Computed values

* ordered Si₀.₅Ge₂.₅N₄ (space group I-4): PBEsol longitudinal speed of sound in a polycrystal 8.004 km/s, transverse speed of sound in a polycrystal 4.448 km/s, elastic Debye temperature 663.4 K
* Mg3ZnSe4 (space group P-43m): PBEsol longitudinal speed of sound in a polycrystal 4.457 km/s, transverse speed of sound in a polycrystal 2.136 km/s, elastic Debye temperature 243.9 K
* germanium (Ge): PBE longitudinal speed of sound in a polycrystal 4.791 km/s, transverse speed of sound in a polycrystal 2.910 km/s, elastic Debye temperature 332.3 K; vs lab value: longitudinal speed of sound = 5400 m/s (low frequency), transverse speed of sound = 3.1 km/s (293 K), Debye temperature = 375 K (0 K, from elastic constants)
* zinc-blende GaN (space group F-43m): PET-OMat-S (machine-learned potential) longitudinal speed of sound in a polycrystal 7.204 km/s, transverse speed of sound in a polycrystal 4.233 km/s, elastic Debye temperature 614.4 K; vs lab value: GaN (P63mc): longitudinal speed of sound = 7.8 km/s (from the single-crystal elastic constants), transverse speed of sound = 4.44 km/s (from the single-crystal elastic constants); GaN (wurtzite, P63mc): Debye temperature = 600 K
* ordered Sr₀.₇₅Ca₀.₂₅Se (space group Pm-3m): PBEsol longitudinal speed of sound in a polycrystal 4.424 km/s, transverse speed of sound in a polycrystal 2.605 km/s, elastic Debye temperature 280.3 K
* molybdenum (Mo): PET-MAD-S 1.6 (machine-learned potential) longitudinal speed of sound in a polycrystal 5.547 km/s, transverse speed of sound in a polycrystal 3.182 km/s, elastic Debye temperature 419.3 K; vs lab value: longitudinal speed of sound = 6.29 km/s (293 K), transverse speed of sound = 3.35 km/s (bcc), Debye temperature = 460 K (bcc)
* Ga₃ScZn₂O₈ (space group R-3m): r2SCAN+D3(BJ) longitudinal speed of sound in a polycrystal 7.212 km/s, transverse speed of sound in a polycrystal 3.769 km/s, elastic Debye temperature 571.2 K
* rubidium cadmium tribromide (RbCdBr₃) (space group Pm-3m): r2SCAN longitudinal speed of sound in a polycrystal 3.298 km/s, transverse speed of sound in a polycrystal 1.750 km/s, elastic Debye temperature 180.8 K
* Y2HfB6 (space group R-3m): r2SCAN longitudinal speed of sound in a polycrystal 8.066 km/s, transverse speed of sound in a polycrystal 5.252 km/s, elastic Debye temperature 763.5 K
* zinc-blende InSb (space group F-43m): revPBE+D3(BJ) (remark: doubtful) longitudinal speed of sound in a polycrystal 3.411 km/s, transverse speed of sound in a polycrystal 1.654 km/s, elastic Debye temperature 169.2 K; vs lab value: longitudinal speed of sound = 3.4 km/s, transverse speed of sound = 1.91 km/s (293 K), Debye temperature = 200 K (calorimetric, limit at 0 K)
* Ga₃AlIn₂N₆ (space group P1): SevenNet-0 (machine-learned potential) longitudinal speed of sound in a polycrystal 6.693 km/s, transverse speed of sound in a polycrystal 3.617 km/s, elastic Debye temperature 514.1 K
* ordered CoAl₀.₂₅Ga₀.₇₅ (space group Im-3m): r2SCAN longitudinal speed of sound in a polycrystal 6.230 km/s, transverse speed of sound in a polycrystal 3.377 km/s, elastic Debye temperature 497.9 K
* ordered AlAs₀.₇₅P₀.₂₅ (space group P-43m): GFN1-xTB (tight binding) longitudinal speed of sound in a polycrystal 5.581 km/s, transverse speed of sound in a polycrystal 2.949 km/s, elastic Debye temperature 352.7 K
* InAlGa2Sb4 (space group Pmm2): PBEsol longitudinal speed of sound in a polycrystal 4.037 km/s, transverse speed of sound in a polycrystal 2.277 km/s, elastic Debye temperature 241.0 K
* AuAgK₄Sb₂ (space group C2/m): PBE longitudinal speed of sound in a polycrystal 2.615 km/s, transverse speed of sound in a polycrystal 1.426 km/s, elastic Debye temperature 144.7 K
* zinc-blende aluminum monophosphide (space group F-43m): SevenNet-0 (machine-learned potential) longitudinal speed of sound in a polycrystal 7.415 km/s, transverse speed of sound in a polycrystal 3.645 km/s, elastic Debye temperature 442.8 K; vs lab value: Debye temperature = 687 K (300 K)
* ordered Mg₀.₅Cd₀.₅Se₀.₂₅S₀.₇₅ (space group Cm): PBEsol longitudinal speed of sound in a polycrystal 4.544 km/s, transverse speed of sound in a polycrystal 2.081 km/s, elastic Debye temperature 240.5 K
* zinc-blende Si₀.₅Sn₀.₅: GFN1-xTB (tight binding) longitudinal speed of sound in a polycrystal 4.626 km/s, transverse speed of sound in a polycrystal 2.304 km/s, elastic Debye temperature 255.1 K
* Ge₅C₃ (space group P-43m): PBE longitudinal speed of sound in a polycrystal 6.612 km/s, transverse speed of sound in a polycrystal 4.118 km/s, elastic Debye temperature 548.3 K
* rock-salt SnTe (space group Fm-3m): PBEsol longitudinal speed of sound in a polycrystal 3.641 km/s, transverse speed of sound in a polycrystal 2.144 km/s, elastic Debye temperature 224.9 K; vs lab value: longitudinal speed of sound = 3.23 km/s (298 K), transverse speed of sound = 1838 m/s, Debye temperature = 140 K (cubic)
* zinc-blende Si₀.₅Ge₀.₅: LDA longitudinal speed of sound in a polycrystal 6.394 km/s, transverse speed of sound in a polycrystal 3.861 km/s, elastic Debye temperature 460.1 K
* TaAlPbBaO₆ (space group F-43m): PBEsol longitudinal speed of sound in a polycrystal 6.024 km/s, transverse speed of sound in a polycrystal 3.409 km/s, elastic Debye temperature 488.7 K
* ordered In₀.₄Al₀.₆As (space group Imm2): PBEsol longitudinal speed of sound in a polycrystal 4.907 km/s, transverse speed of sound in a polycrystal 2.720 km/s, elastic Debye temperature 309.0 K
* In₂AlNP₂ (space group Pm): MACE-MPA-0 (machine-learned potential) longitudinal speed of sound in a polycrystal 5.122 km/s, transverse speed of sound in a polycrystal 2.602 km/s, elastic Debye temperature 319.9 K